Simulation summary

PBEsol+D3(BJ) run on zinc-blende BP (F-43m) (remark: without LO-TO splitting) finished: maximum zone-center phonon frequency (no LO-TO splitting) = 828 1/cm; vs experimental value: highest zone-centre phonon = 794 cm⁻¹ (zinc blende, 300 K, Raman scattering)
PET-MAD-S 1.6 (machine-learned potential) run on AuGaSe2 (I-42d) (remark: without LO-TO splitting) finished: maximum zone-center phonon frequency (no LO-TO splitting) = 236 1/cm
PBEsol+D3(BJ) run on AgBr2Li4N (R-3m) (remark: without LO-TO splitting) finished: maximum zone-center phonon frequency (no LO-TO splitting) = 696 1/cm
DFT (LDA) run on WC-type molybdenum monophosphide, (11-20) plane strained biaxially by +3% (remark: without LO-TO splitting) finished: maximum zone-center phonon frequency (no LO-TO splitting) = 389 1/cm; vs experimental value: unstrained MoP (P-6m2): highest zone-centre phonon = 409 cm⁻¹ (single crystal, Raman at room temperature)
DFT (PBEsol) run on Mg2Hf2Zr (I4/mmm) (remark: without LO-TO splitting) finished: maximum zone-center phonon frequency (no LO-TO splitting) = 249 1/cm
DFT (PBEsol) run on AgAlCd2Te4 (I-42m), under 1.5 GPa pressure (remark: without LO-TO splitting) finished: maximum zone-center phonon frequency (no LO-TO splitting) = 309 1/cm
DFT (PBEsol) run on Pd3In (Pm-3m), +0.8% uniaxial strain along [110] (remark: without LO-TO splitting) finished: maximum zone-center phonon frequency (no LO-TO splitting) = 205 1/cm
GFN1-xTB (tight binding) run on W3S8O (Cmmm), at 6 GPa (remark: without LO-TO splitting) finished: maximum zone-center phonon frequency (no LO-TO splitting) = 683 1/cm
SevenNet-0 (machine-learned potential) run on C49 titanium disilicide (Cmcm), (100) plane strained biaxially by +1% (remark: without LO-TO splitting) finished: maximum zone-center phonon frequency (no LO-TO splitting) = 337 1/cm
DFT (r2SCAN) run on Zn2AlBiO6 (R3), -3% biaxial strain in the (11-20) plane, other dimensions held (remark: without LO-TO splitting) finished: maximum zone-center phonon frequency (no LO-TO splitting) = 684 1/cm
PET-OMat-S (machine-learned potential) run on CaCuAl4Ge2 (R-3m), on the lattice of CaAuAl4Ge2 (remark: without LO-TO splitting) finished: maximum zone-center phonon frequency (no LO-TO splitting) = 274 1/cm
hybrid DFT (HSE06) run on AgRhVW (Pmmm) (remark: without LO-TO splitting) finished: maximum zone-center phonon frequency (no LO-TO splitting) = 247 1/cm